When CdPbF6 (space group R-3) (on the lattice of MgPbF6) is calculated with DD-r2SCANH, the calculated smallest direct gap is 6.867 eV.

We ran HSE06 hybrid DFT on Zn2GeTe4 (space group I-42m) and found that its calculated smallest direct gap is 1.801 eV.

We ran HISS+SOC on Ba3BeN2O (space group P4/mmm) and found that its calculated smallest direct gap is 1.700 eV.

When KNaAsH (space group P3m1) is calculated with HISS, the calculated smallest direct gap is 2.087 eV, the hole mass (harmonic mean over directions) is 0.846 m_e, the shear modulus (Hill average) is 8.41 GPa, the Young's modulus (Hill average) is 21.67 GPa, the elastic constant C11 is 43.07 GPa and the elastic constant C12 is 16.83 GPa.

We ran DD-PBE0 on Li2CaSe2 (space group P-3m1) and found that its calculated smallest direct gap is 4.656 eV.

When Rb2AgInBr4 (space group P2/m) is calculated with HSE06 hybrid DFT, the calculated smallest direct gap is 3.585 eV.

When LiIO3 (space group P63) (at 2.5 GPa) is calculated with r2SCAN meta-GGA, the calculated smallest direct gap is 4.175 eV.

We ran TASK on Al3NAs2 (space group I-4m2) (+1.5% biaxial strain in the (001) plane) and found that its calculated smallest direct gap is 1.506 eV.

When stannite Cu2CdSnSe4 (+1.5% uniaxial strain along [001]) is calculated with HSEsol, the calculated smallest direct gap is 0.674 eV, the energy relative to the unstrained cell is 0.695 meV/atom and the uniaxial stress, positive in tension is 0.633 GPa. Measurements on unstrained Cu2CdSnSe4 (I-42m) find a band gap of 0.96 eV.

When GaO (space group Immm) (+4.5% biaxial strain in the (001) plane) is calculated with DD-PBE0, the calculated smallest direct gap is 2.647 eV.

We ran r2SCAN+D3(BJ) on Rb2ZrClI3Br2 (space group Cm) and found that its calculated smallest direct gap is 2.312 eV.

We ran GW (G0W0 from PBEsol) on alpha-AgGaO2 (+2.25% shear strain between [1-100] and [11-20]) and found that its calculated smallest direct gap is 3.074 eV. In the lab, unstrained AgGaO2 (β, Pna21) shows a band gap of 2.1 eV.

We ran B1WC on ZnAlBSe4 (space group I-4) and found that its calculated smallest direct gap is 3.389 eV.

When HgZn3S3Se (space group R3m) is calculated with HSE06 hybrid DFT, the calculated smallest direct gap is 1.764 eV.

We ran GW (G0W0 from HSE06) on OsRuSb4 (space group P2/m) and found that its calculated smallest direct gap is 1.232 eV.

We ran r2SCAN meta-GGA on NaTlFe2Se4 (space group C2) (remark: doubtful: it relaxed to a cell whose proportions differ from the given one's by over 8%) and found that its calculated smallest direct gap is 1.212 eV.